First-principles data

At the PET-OMat-S (machine-learned potential) level, SnSi₁₁ (C222) shows a shear modulus (VRH average) of 29.31 GPa, an isotropic Young's modulus in the Voigt–Reuss–Hill (VRH) scheme of 79.34 GPa, a VRH Poisson's ratio of 0.353, a longitudinal wave velocity of the polycrystalline aggregate of 6.002 km s⁻¹, a speed of sound (shear waves, polycrystal) of 2.857 km s⁻¹ and a θ_D^el of 376.0 K. At the MACE-MPA-0 (machine-learned potential) level, Co2PtCu (Cm) shows a shear modulus (VRH average) of 81.68 GPa, an isotropic Young's modulus in the Voigt–Reuss–Hill (VRH) scheme of 214.5 GPa, a VRH Poisson's ratio of 0.313, a longitudinal wave velocity of the polycrystalline aggregate of 4.922 km s⁻¹, a speed of sound (shear waves, polycrystal) of 2.566 km s⁻¹ and a θ_D^el of 367.4 K. At the PBE level, HfSiO₄ (hafnium silicate) (Cmmm) shows a shear modulus (VRH average) of 127.8 GPa and an isotropic Young's modulus in the Voigt–Reuss–Hill (VRH) scheme of 325.7 GPa. In experiments on HfSiO4 (I41/amd), the Young's modulus is 297 GPa (powder, nanoindentation). According to PBEsol, GaBNP (P3m1) has a shear modulus (VRH average) of 119.9 GPa, an isotropic Young's modulus in the Voigt–Reuss–Hill (VRH) scheme of 290.2 GPa, an elastic stiffness c11 of 353.5 GPa, an elastic stiffness c12 of 79.39 GPa and an elastic stiffness c13 of 49.54 GPa. At the PBEsol level, pyrite titanium dioxide shows a shear modulus (VRH average) of 107.4 GPa, an isotropic Young's modulus in the Voigt–Reuss–Hill (VRH) scheme of 283.4 GPa, an elastic stiffness c11 of 432.3 GPa, an elastic stiffness c12 of 176.4 GPa and an elastic stiffness c44 of 95.53 GPa. In experiments on TiO2 (rutile, P42/mnm), the shear modulus is 115 GPa (isotropic average) and the Young's modulus is 283 GPa (ceramic). At the PET-OMat-S (machine-learned potential) level, Ti4MoCAs4 (P3m1) shows a shear modulus (VRH average) of 59.83 GPa, an isotropic Young's modulus in the Voigt–Reuss–Hill (VRH) scheme of 156.4 GPa, an elastic stiffness c11 of 177.7 GPa, an elastic stiffness c12 of 86.13 GPa, an elastic stiffness c13 of 116.0 GPa and an elastic stiffness c33 of 268.9 GPa. At the PET-MAD-S 1.6+D3(BJ) (machine-learned potential) level, In₃GaSc₂N₆ (Cm) shows a shear modulus (VRH average) of 111.1 GPa and an isotropic Young's modulus in the Voigt–Reuss–Hill (VRH) scheme of 282.2 GPa. According to PET-OMat-S (machine-learned potential), Co₄NbTa (P6̄m2) has a shear modulus (VRH average) of 97.93 GPa, an isotropic Young's modulus in the Voigt–Reuss–Hill (VRH) scheme of 253.9 GPa, an elastic stiffness c11 of 369.6 GPa, an elastic stiffness c12 of 138.8 GPa, an elastic stiffness c13 of 126.8 GPa and an elastic stiffness c33 of 348.8 GPa. According to PET-OMat-S (machine-learned potential), Pb₃SnTe₄ (R3m) has a shear modulus (VRH average) of 13.51 GPa, an isotropic Young's modulus in the Voigt–Reuss–Hill (VRH) scheme of 35.20 GPa, an elastic stiffness c11 of 54.04 GPa, an elastic stiffness c12 of 19.21 GPa, an elastic stiffness c13 of 23.23 GPa and an elastic stiffness c33 of 33.62 GPa. According to MACE-MPA-0 (machine-learned potential), Mo₃VN₄ (P3̄m1) has a shear modulus (VRH average) of 188.2 GPa, an isotropic Young's modulus in the Voigt–Reuss–Hill (VRH) scheme of 489.1 GPa, an elastic stiffness c11 of 625.0 GPa, an elastic stiffness c12 of 281.1 GPa, an elastic stiffness c13 of 265.6 GPa and an elastic stiffness c33 of 799.9 GPa. At the SevenNet-l3i5 (machine-learned potential) level, AlGaInAs₃ (P3m1) shows a shear modulus (VRH average) of 27.72 GPa, an isotropic Young's modulus in the Voigt–Reuss–Hill (VRH) scheme of 71.61 GPa, an elastic stiffness c11 of 97.40 GPa, an elastic stiffness c12 of 37.71 GPa, an elastic stiffness c13 of 35.41 GPa and an elastic stiffness c33 of 103.3 GPa. According to EAM (force field), PdPt (P4/mmm) (on the lattice of PdNi) has a shear modulus (VRH average) of 86.49 GPa, an isotropic Young's modulus in the Voigt–Reuss–Hill (VRH) scheme of 242.7 GPa, an elastic stiffness c11 of 549.7 GPa, an elastic stiffness c12 of 315.1 GPa, an elastic stiffness c13 of 393.4 GPa and an elastic stiffness c33 of 453.1 GPa. According to r²SCAN, rhombohedral potassium niobate (R3m) has a shear modulus (VRH average) of 45.32 GPa, an isotropic Young's modulus in the Voigt–Reuss–Hill (VRH) scheme of 121.3 GPa, an elastic stiffness c11 of 235.3 GPa, an elastic stiffness c12 of 87.76 GPa and an elastic stiffness c13 of 62.01 GPa. According to AM05, WZ indium phosphide has a shear modulus (VRH average) of 32.18 GPa, an isotropic Young's modulus in the Voigt–Reuss–Hill (VRH) scheme of 82.63 GPa, an elastic stiffness c11 of 110.3 GPa, an elastic stiffness c12 of 45.79 GPa and an elastic stiffness c13 of 33.88 GPa. Measurements on InP (F-43m) find a shear modulus of 33 GPa and a Young's modulus of 86 GPa. According to MACE-MPA-0 (machine-learned potential), Ti₂HfCN₂ (I4mm) has a shear modulus (VRH average) of 178.7 GPa, an isotropic Young's modulus in the Voigt–Reuss–Hill (VRH) scheme of 441.3 GPa, an elastic stiffness c11 of 525.1 GPa, an elastic stiffness c12 of 178.4 GPa, an elastic stiffness c13 of 144.7 GPa and an elastic stiffness c33 of 511.2 GPa. At the PET-OMAD-S (machine-learned potential) level, Sn₈STe₇ (Pmmm) shows a shear modulus (VRH average) of 22.17 GPa and an isotropic Young's modulus in the Voigt–Reuss–Hill (VRH) scheme of 57.97 GPa.